1. Pt$_{2}$NiCoAl$_{6}$ [P3m1]: PBEsol computed VBM–CBM gap 0.00 eV
2. double perovskite LiLa$_{2}$RuO$_{6}$: HSE06 maximum atom-resolved spin moment 2.125 μ_B, median photon energy of the optical transitions 8.424 eV [experiment: ordered moment = 2.2 μB (for Ru, give or take 0.2, by neutron diffraction)]
3. HfZr$_{2}$Ga$_{4}$ [Immm]: HSE06 formation energy from the elements -0.60 eV per atom
4. BC$_{2}$V$_{6}$ [R$\bar{3}$], +0.5% biaxial strain in the (0001) plane: r2SCAN a-axis lattice constant 5.043 Å, c-axis length 13.57 Å, density ρ 5.673 g/cm3, mean nearest-neighbor separation 2.038 Å, shortest B–neighbor distance in the first coordination shell 2.076 Å, distance from B to its farthest first-shell neighbor 2.076 Å
5. ordered Sn$_{0.5}$Si$_{4.5}$C [P3m1]: r2SCAN+rVV10 electronic density of states near the Fermi level (within about 0.4 eV) 0.128 states/eV per atom
6. SbGaF$_{6}$ [R$\bar{3}$]: GW (G₀W₀@r2SCAN) computed smallest valence-to-conduction band gap at the same k-point 6.747 eV
7. NaSrRhF6 [P312]: r2SCAN computed VBM–CBM gap 2.68 eV
8. Ru$_{2}$Co$_{2}$Al$_{7}$ [C2/m]: MACE-MPA-0 (machine-learned potential) (remark: doubtful: it relaxed to a cell whose proportions differ from the given one's by over 8%) frequency of the lowest Γ-point optical mode (negative values denote imaginary frequencies) 86.25 cm^-1
9. Zr$_{2}$TaMn$_{3}$ [P4/mmm]: r2SCAN electronic density of states near the Fermi level (within about 0.2 eV) 1.153 states/eV per atom, maximum atom-resolved spin moment 2.975 μ_B
10. Na2BePbP2 [P3m1], -2% biaxial strain in the (0001) plane: HSE06 computed smallest valence-to-conduction band gap at the same k-point 0.986 eV, strain energy 8.246 meV atom⁻¹, half-trace of the in-plane stress tensor (compression negative) -2.996 GPa
11. Mo$_{3}$Mn$_{5}$ [P4/mmm]: PET-OMat-S (machine-learned potential) frequency of the lowest Γ-point optical mode (negative values denote imaginary frequencies) 73.39 cm^-1
12. Ca$_{2}$IrAlO$_{6}$ [C2/m]: TPSS (remark: doubtful: it includes the strain energy of another functional's geometry) formation energy from the elements -2.28 eV per atom
13. Co$_{2}$NiCu$_{2}$ [C2/m]: PBEsol electronic density of states near the Fermi level (within about 0.2 eV) 1.038 states/eV per atom, spin polarization near the Fermi level -67.98 %, maximum atom-resolved spin moment 1.550 μ_B
14. SmNiRuGe$_{2}$ [I$\bar{4}$m2]: HSE06 (remark: doubtful: the run may have ended in a false, metastable or unconverged electronic or spin state) atomic volume 17.8 Å^3/atom
15. Nb$_{2}$Co$_{4}$Al$_{3}$ [P$\bar{3}$m1]: LDA electronic density of states near the Fermi level (within about 0.2 eV) 0.941 states/eV per atom, spin polarization near the Fermi level -3.43 %, maximum atom-resolved spin moment 0.512 μ_B
16. AuAl [P2$_{1}$/m], +1.5% uniaxial strain along [001]: HSE06 atomic volume 17.1 Å^3/atom
17. TiRhCoTl [I-4m2], on the lattice of TiRhCoCd: r2SCAN mean nearest-neighbor separation 2.654 Å, average distance from the Tl site to its 8 nearest neighbors 2.654 Å
18. ordered BiIn$_{0.5}$Ga$_{0.5}$CO [P3m1], on the lattice of Y2InGaC2O2: r2SCAN m$_{e}$* 0.24 mₑ
19. PtCu$_{5}$ [P2/m]: vdW-DF2 elastic Debye temperature θ$_{D}$ 262.0 K
20. Y5Si2O12 [C2/m], on the lattice of Y5Ge2O12: r2SCAN mean nearest-neighbor separation 2.036 Å, average distance from the Si site to its 6 nearest neighbors 1.835 Å
21. Ta$_{3}$WTi$_{2}$C$_{6}$ [P$\bar{3}$m1]: r2SCAN+rVV10 atomic volume 10.6 Å^3/atom
22. MnFePd$_{2}$Ni$_{4}$ [P4/mmm], +1% biaxial strain in the (001) plane, other dimensions held: PBEsol electronic density of states near the Fermi level (within about 0.2 eV) 0.706 states/eV per atom, spin polarization near the Fermi level -40.75 %, maximum atom-resolved spin moment 3.475 μ_B, strain energy 2.701 meV atom⁻¹, half-trace of the in-plane stress tensor (compression negative) 4.235 GPa
23. MoP [P-6m2]: LDA electronic density of states near the Fermi level (within about 0.2 eV) 0.409 states/eV per atom, mean Fermi velocity ⟨v$_{F}$⟩ 6.002 10⁵ m/s
24. CuZnHgBS4 [I-4], on the lattice of CuZnHgBSe4: PBEsol (remark: doubtful: the gap is so narrow that the bands may be inverted) reciprocal of the direction-averaged inverse hole effective mass 0.222 mₑ
25. MnZn4Cd2 [I4/mmm]: PBEsol+SOC (remark: not the ground state) electronic density of states near the Fermi level (within about 0.2 eV) 0.603 states/eV per atom, maximum atom-resolved spin moment 2.710 μ_B, highest atom-resolved orbital moment m$_{L}$ in absolute value 0.002 μ_B
26. CsCl-type AgCd, +0.75% biaxial strain in the (001) plane: PET-OMat-S (machine-learned potential) atomic volume 19.5 Å^3/atom [experiment: unstrained AgCd (Pm-3m): volume = 18.46 Å³/atom (diffraction)]
27. RbBiS$_{2}$ [R3m]: PET-OMat-S (machine-learned potential) G$_{VRH}$ 19.46 GPa, VRH Young's modulus 49.50 GPa, elastic stiffness coefficient c$_{11}$ 63.79 GPa, elastic stiffness coefficient c$_{12}$ 23.10 GPa, elastic stiffness coefficient c$_{13}$ 21.06 GPa, elastic stiffness coefficient c$_{33}$ 66.96 GPa
28. LuInCr2O8 [P-3m1]: PBEsol polycrystalline Poisson's ratio ν (Hill average) 0.324, polycrystalline longitudinal sound velocity 3.712 km/s, transverse acoustic velocity v$_{T}$ in polycrystalline form 1.894 km/s, elastic Debye temperature θ$_{D}$ 247.1 K
29. Ti$_{2}$HfMoC$_{4}$ [C2/m], -0.75% biaxial strain in the (001) plane: r2SCAN+D3(BJ)-ATM+SOC electronic density of states near the Fermi level (within about 0.2 eV) 0.320 states/eV per atom
30. Sr$_{2}$CrTaO$_{6}$ [P4/mcc]: r2SCANh (remark: not the ground state) net magnetization 0.30 μB/atom
31. InSbTe2 [P4/mmm]: GAM (remark: doubtful) polycrystalline Poisson's ratio ν (Hill average) 0.305, polycrystalline longitudinal sound velocity 2.905 km/s, transverse acoustic velocity v$_{T}$ in polycrystalline form 1.538 km/s, elastic Debye temperature θ$_{D}$ 157.5 K
32. MnGeTe$_{3}$ [R$\bar{3}$], spins ferromagnetic: rev-vdW-DF2 atomic volume 27.0 Å^3/atom